Computed values

Formula  Symmetry  Case  Functional  Remark  Result  measured
ordered YSc0.5Al0.5N2  P2/m  -  PBEsol  -  mean distance from the Al site to its 6 nearest neighbours 2.213 Å  -
beta-diplatinum silicide  -  under biaxial strain of +2.4% in the (0001) plane, other dimensions fixed  MACE-MPA-0 (machine-learned potential)  -  energy relative to the unstrained cell 18.71 meV/atom; mean in-plane stress, positive in tension 9.124 GPa  -
BaCaYBiO6  F-43m  -  PBE  -  density 5.969 g/cm³; mean distance to the nearest neighbour 2.298 Å; lattice constant a 8.598 Å; mean distance from the Bi site to its 6 nearest neighbours 2.099 Å  -
Co2NiSn2S2  C2/m  +2% uniaxial deformation along [001], cell otherwise fixed  PBEsol  -  mean distance to the nearest neighbour 2.298 Å; shortest distance from S to its first shell of neighbours 2.152 Å; longest distance from S to its first shell of neighbours 2.154 Å  -
hcp elemental ruthenium  -  under biaxial strain of +2.25% in the (10-10) plane, other dimensions fixed  r²SCAN  -  mean distance to the nearest neighbour 2.686 Å; shortest distance from Ru to its first shell of neighbours 2.686 Å; longest distance from Ru to its first shell of neighbours 2.770 Å  -
Nb2SSe2Te  P3m1  P3m1 order with 27% unlike pairs  rev-vdW-DF2  -  density of states within about 0.4 eV of the Fermi level 0.778 states/eV per atom; energy relative to the P3m1 order with 8% unlike pairs -3.003 meV/atom  -
ordered Ti0.5Hf0.5  Pmm2  -  PET-MAD-S 1.6 (machine-learned potential)  -  formation energy 0.01 eV/atom  -
La2BiAlO6  C2/m  -  PBEsol  -  mean electron effective mass 1.20 m_e  -
AgAl3  P4/mmm  -  PBE  -  density of states within about 0.2 eV of the Fermi level 0.318 states/eV per atom; mean Fermi velocity 11.02 10⁵ m/s  -
SnSiO4  Pnc2  -  SevenNet-0 (machine-learned potential)  doubtful: it relaxed to a cell whose proportions differ from the given one's by over 8%  bulk modulus 128 GPa  -
Heusler MnNi2Sb  Fm-3m  -  PBE+D2  -  net magnetic moment 1.00 μB/atom  saturation moment per atom 0.8175 μB (low-temperature magnetization)
Nb3V3SnGe  Pmm2  -0.8% [010] uniaxial strain  PBE  -  density of states within about 0.2 eV of the Fermi level 1.344 states/eV per atom; energy relative to the unstrained cell 0.522 meV/atom; uniaxial stress, positive in tension -1.296 GPa  -
Sr2HfFeO6  Fm-3m  +1.6% biaxial strain in the (001) plane  r²SCAN  -  density 6.715 g/cm³; mean distance to the nearest neighbour 2.110 Å; shortest distance from Fe to its first shell of neighbours 1.893 Å; longest distance from Fe to its first shell of neighbours 1.945 Å; strain normal to the (001) plane 0.407 %  -
HgIn2As2Br2  C2  +2.25% [001]/[010] shear strain  HSE06@PBE  -  calculated band gap 1.79 eV  -
InAl4P5  R3m  -2% uniaxial strain along [0001]  PBE  -  hole mass (harmonic mean over directions) 0.379 m_e; energy relative to the unstrained cell 3.807 meV/atom; uniaxial stress, positive in tension -2.762 GPa  -
Li2VSe2  P-4m2  spins alternating (001) planes  LAK  -  net magnetic moment 0.00 μB/atom  -